DFT results

When the Ge_Al defect (next to 4 As) in Al3As2Sb (I-4m2, #119) (1 in 15) is calculated with LAK, the maximum atom-resolved spin moment is 0.137 μ_B.

Experiment gives NbPd3 (I4/mmm) a volume of 15.01 Å³/atom (diffraction). When D022 NbPd3 (I4/mmm, #139) is calculated with GGA-PBE, the mean atomic volume is 15.6 Å3/atom.

We ran DFT-LDA on a (110)-oriented surface of GeSe2 (germanium(IV) selenide) (I-42d, #122) (12.9 Å film) (remark: doubtful: it includes the strain energy of another functional's geometry) and found that its surface energy is 0.64 J m-2.

We ran GGA-PBEsol on the S_N defect (site 4 of 8) in GeSi2N4 (Pm, #6) (1 in 16) and found that its theoretical largest gap near E_F is 2.337 eV and its theoretical HOMO-LUMO energy gap ΔE_HL is 0.000 eV.

We ran GGA-PBE on CoNiCu (Imm2, #44) and found that its magnetic moment is 0.74 μB per atom.

We ran GGA-PBEsol on a two-dimensional crystal of AlB3N4 and found that its E_f is -0.93 eV atom⁻¹.

When a (11-20)-oriented surface of Pb5SSe2Te2 (R3m, #160) (4.4 Å film) is calculated with GGA-PBEsol, the mean nearest-neighbour distance is 2.821 angstrom, the z_max − z_min of the slab's atomic positions is 2.430 angstrom and the shortest interatomic distance is 2.697 angstrom.

When the (001) surface of TiNiSi2 (Pmmn) (9.7 Å film) is calculated with RPBE, the work function is 3.25 eV.